Simulation summary

According to DFT (PBE), MnOF (Pnma) has a magnetization M of 0.00 μB/atom. At the r2SCAN meta-GGA level, Gd3In (Pm-3m) shows a magnetization M of 5.83 μB/atom. According to r²SCAN+rVV10, Cs2PdPb5 (I4/mcm) has a density of 7.23 g/cm3, a formation energy with respect to competing phases of 62 meV per atom, a cohesive energy of the solid of 2.94 eV/atom and a total density of states (TDOS) at E_F of 0.32 per eV per atom. At the r²SCAN+U fit to orders, Monte Carlo level, MnO (Pmmn) (transition: Néel) shows a T_N from exchange constants fitted to spin-configuration energies of 201 K. Experimentally, MnO (rock-salt, Fm-3m) has a Néel temperature of 116 K (neutron diffraction). At the r²SCAN+rVV10 level, Ba4P2S (I-42d) shows a volume of 32.4 Å^3/atom. At the r²SCAN+U level, Na2CoF6 (P-31m) shows a magnetization M of 0.00 μB/atom. At the DFT (PBE) level, Ti2MoCu (P4/mmm) shows a formation energy of -0.14 eV/atom. At the HSE06 hybrid DFT level, Be4Cl3F5 (P1) shows a theoretical min. direct gap of 8.02 eV. According to HSE06 hybrid DFT, Sr3AlN3 (P6_3/m) has a formation energy of -0.79 eV/atom. According to r2SCAN meta-GGA, melilite-type Ba2MgSi2O7 has a theoretical min. direct gap of 5.31 eV. At the r2SCAN meta-GGA level, V2As (I4/mmm) shows a formation energy of -0.55 eV/atom. According to r2SCAN meta-GGA, IrGa3 (P42/mnm) has a formation energy of -0.38 eV/atom. When it is measured, the formation enthalpy is -165 kJ/mol (298 K, direct synthesis calorimetry).